Calculated properties

## LiTiTe₂ (P-3m1)
r2SCAN results
enthalpy of formation: -0.98 eV/atom

## NASICON-type TlZr₂(PO₄)₃
r2SCAN results
enthalpy of formation: -2.84 eV/atom

## sodalite-type Li₄Be₃(PO₄)₃Cl
r2SCAN results
enthalpy of formation: -2.68 eV/atom

## CaCo₃(P₂O₇)₂ (P2₁/c)
r2SCAN+U results
enthalpy of formation: -2.38 eV/atom

## ZrPtAl (P-62c)
r2SCAN results
enthalpy of formation: -1.14 eV/atom

## langasite-type Ca₃Ga₃NbSi₂O₁₄
r2SCAN results
enthalpy of formation: -2.87 eV/atom

## TiS₅ (Cmcm)
r2SCAN+rVV10 results
enthalpy of formation: -0.67 eV/atom

## Zr₅ZnSn₃ (P6₃/mcm)
r2SCAN results
enthalpy of formation: -0.64 eV/atom

## BaC2S2O6F6 (C2/c)
r2SCAN+rVV10 results
enthalpy of formation: -1.90 eV/atom

## VAs₂ (C2/m)
r2SCAN results
enthalpy of formation: -0.43 eV/atom

## ordered ZnGe₀.₅Si₀.₅As₂ (I-42m)
r2SCAN results
enthalpy of formation: -0.22 eV/atom

## La₂MnAgAs₂O₂ (P-4m2)
r2SCAN results
enthalpy of formation: -2.01 eV/atom

## BaPdO₂ (Cmcm)
r2SCAN results
enthalpy of formation: -1.80 eV/atom

## Mg2Ga2Se3S2 (P-3m1)
r2SCAN+rVV10 results
enthalpy of formation: -1.14 eV/atom

## TlSn2Br5 (I4/mcm)
r2SCAN+rVV10 results
enthalpy of formation: -0.88 eV/atom

## CaNi₂TeO₆ (R3)
r2SCAN+U results
enthalpy of formation: -1.74 eV/atom

## RhRuF₆ (R-3)
r2SCAN results
enthalpy of formation: -1.84 eV/atom

## RbY(SeO3)Cl2 (P-1)
r2SCAN results
enthalpy of formation: -2.23 eV/atom

## NaDyNiWO₆ (P2₁)
r2SCAN+U results
enthalpy of formation: -2.55 eV/atom

## Ba₂MnTaO₆ (I4/mmm)
r2SCAN+U results
enthalpy of formation: -3.08 eV/atom

## double perovskite Sr₂InReO₆
r2SCAN results
enthalpy of formation: -2.39 eV/atom

## MnGa₂TeSe₃ (P1)
r2SCAN+rVV10 results
enthalpy of formation: -0.68 eV/atom

## Gd₃SbO₇ (Cmcm)
r2SCAN results
enthalpy of formation: -3.16 eV/atom

## Sr2MnSbO6 (I4/m)
r2SCAN+U results
enthalpy of formation: -2.53 eV/atom

## GeVF₄ (Pmn2₁)
r2SCAN+U results
enthalpy of formation: -2.44 eV/atom

## BaCdP₂O₇ (P-1)
r2SCAN results
enthalpy of formation: -2.59 eV/atom

## Ga₇Te₁₀ (R32)
r2SCAN+rVV10 results
enthalpy of formation: -0.39 eV/atom
experiment: formation enthalpy = -958 kJ/mol, or -0.584 eV per atom (relying on a tabulated enthalpy of Ga₂Te₃, at 298 K, by the electromotive force method)

## BaSr₂Ge₃O₉ (P-1)
r2SCAN results
enthalpy of formation: -2.53 eV/atom

## CuCo(PO₄)₂ (P2₁/m)
r2SCAN+U results
enthalpy of formation: -1.78 eV/atom

## Ag₃CuIn₄Te₈ (P-4)
r2SCAN+rVV10 results
enthalpy of formation: -0.32 eV/atom

## SrGa₂As₂O₇ (R32)
r2SCAN results
enthalpy of formation: -2.01 eV/atom

## SrCu2O2 (I41/amd)
r2SCAN results
enthalpy of formation: -1.52 eV/atom